{"formula": "CaCoO₆Si₂", "sg": "C2/c", "xc": "r²SCAN+U", "maximum local moment m_max [μB]": 2.63, "magnetisation μ_0M [T]": 0.00, "magnetic energy difference ΔE = E_other − E_FM (lowest-energy other order) [meV per magnetic atom]": -2, "measured": "ordered moment = 3.3 μB (for Co, neutron powder diffraction)"}
{"formula": "AgBrTe₂", "sg": "C2", "xc": "r²SCAN+rVV10", "cell volume per atom [Å³/atom]": 32.2}
{"formula": "CsCl-type LaHg", "sg": "Pm-3m", "case": "no spin", "xc": "r²SCAN", "cell volume per atom [Å³/atom]": 29.6, "measured": "LaHg (Pm-3m): volume = 28.85 Å³/atom (diffraction)"}
{"formula": "ordered K₀.₅Na₀.₅Po", "sg": "P6₃/mmc", "xc": "r²SCAN+rVV10", "ΔH_f [eV atom⁻¹]": -0.73}
{"formula": "Al₂NiS₄", "sg": "P3m1", "xc": "r²SCAN", "computed min. direct gap [eV]": 0.98}
{"formula": "CeO₆Sc₂Y", "sg": "Pmn2₁", "xc": "r²SCAN", "computed energy band gap [eV]": 1.02}
{"formula": "uranyl metaborate", "sg": "C2/c", "xc": "r²SCAN+rVV10", "mass per unit volume [g/cm³]": 5.27, "cohesive energy [eV atom⁻¹]": 6.85, "measured": "density = 5.1 g/cm³ (calculated from X-ray cell, X-ray diffraction)"}
{"formula": "AlBeLa", "sg": "P-6m2", "xc": "r²SCAN", "net magnetic moment μ [μB per atom]": 0.27}
{"formula": "LiMgAu", "sg": "Pnma", "xc": "r²SCAN", "computed energy band gap [eV]": 0.00}
{"formula": "Th2CoAuPb2", "sg": "I-42d", "xc": "r²SCAN", "ΔH_f [eV atom⁻¹]": -0.49}
{"formula": "defect chalcopyrite cadmium aluminum sulfide", "sg": "I-4", "xc": "GGA-PBE", "mass per unit volume [g/cm³]": 3.00, "decomposition energy ΔE_d (compound minus competing phases) [meV per atom]": -31, "cohesive energy [eV atom⁻¹]": 3.82, "measured": "density = 3.06 g/cm³ (thiogallate)"}
{"formula": "AsClCo₂O₄", "sg": "P2₁/m", "xc": "r²SCAN+U", "ΔH_f [eV atom⁻¹]": -1.37}
{"formula": "ilmenite AgSbO3", "sg": "R-3", "xc": "r²SCAN+rVV10", "ΔH_f [eV atom⁻¹]": -1.17}
{"formula": "trinickel aluminide", "sg": "Fm-3m", "xc": "r²SCAN", "mass per unit volume [g/cm³]": 7.66, "decomposition energy ΔE_d (compound minus competing phases) [meV per atom]": 73, "cohesive energy [eV atom⁻¹]": 4.74, "D(E_F) [per eV per atom]": 0.62, "measured": "Ni3Al (L12, Pm-3m): density = 7.4 g/cm³; Ni3Al (L1_2, Pm-3m): cohesive energy = 4.62 eV per atom"}
{"formula": "KCrVF6", "sg": "F-43m", "xc": "GGA-PBE", "ΔH_f [eV atom⁻¹]": -2.66}
{"formula": "H₄Na₂Zn", "sg": "Fddd", "xc": "HSE", "computed energy band gap [eV]": 4.81}
{"formula": "iron(IV) fluoride", "sg": "Fdd2", "case": "element: Li", "xc": "r²SCAN+U", "computed band gap after filling with lithium [eV]": 3.84}
{"formula": "V3Rh", "sg": "Pm-3n", "xc": "r²SCAN", "mass per unit volume [g/cm³]": 7.94, "decomposition energy ΔE_d (compound minus competing phases) [meV per atom]": -57, "cohesive energy [eV atom⁻¹]": 5.23, "D(E_F) [per eV per atom]": 0.50}
{"formula": "La3Cu3As4", "sg": "I-43d", "xc": "r²SCAN+rVV10", "mass per unit volume [g/cm³]": 7.26, "decomposition energy ΔE_d (compound minus competing phases) [meV per atom]": 95, "cohesive energy [eV atom⁻¹]": 4.78}
{"formula": "InIrZn₂", "sg": "Cmcm", "xc": "r²SCAN", "shear modulus [GPa]": 26, "Young's modulus E [GPa]": 70}
{"formula": "ClPoY", "sg": "Cmcm", "xc": "r²SCAN+rVV10", "mass per unit volume [g/cm³]": 5.65, "cohesive energy [eV atom⁻¹]": 4.61}
{"formula": "Pb₂Se₅TaTl", "sg": "I4/mcm", "xc": "r²SCAN", "net magnetic moment μ [μB per atom]": 0.00}
{"formula": "bismuth(III) chloride", "sg": "P2₁/c", "xc": "HSE", "computed energy band gap [eV]": 4.01}
{"formula": "GdSTe", "sg": "Cmce", "xc": "GGA-PBE", "cell volume per atom [Å³/atom]": 27.9}
{"formula": "HNO₂Th₂", "sg": "P-4m2", "xc": "HSE", "computed min. direct gap [eV]": 3.41}
{"formula": "O₉P₂Te₂", "sg": "Cc", "xc": "r²SCAN", "net magnetic moment μ [μB per atom]": 0.00}
{"formula": "Ti2Ta5Ga3C4", "sg": "P63/mmc", "xc": "GGA-PBEsol", "ΔH_f [eV atom⁻¹]": -0.71}
{"formula": "Ba₂ClP", "sg": "R-3m", "xc": "r²SCAN", "cell volume per atom [Å³/atom]": 35.6, "measured": "volume = 35.15 Å³/atom (diffraction)"}
{"formula": "lithium nickel dioxide", "sg": "P2₁/c", "xc": "r²SCAN+U+rVV10", "net magnetic moment μ [μB per atom]": 0.00}
{"formula": "B₈ScY", "sg": "P4/mbm", "xc": "r²SCAN", "computed energy band gap [eV]": 0.00}
{"formula": "demicheleite-(Cl) (bismuth thiochloride)", "xc": "r²SCAN", "electronic contribution to the dielectric constant from r2SCAN": 6.71}
{"formula": "W3FeB4", "sg": "Pmm2", "xc": "r²SCAN", "bulk modulus K [GPa]": 322}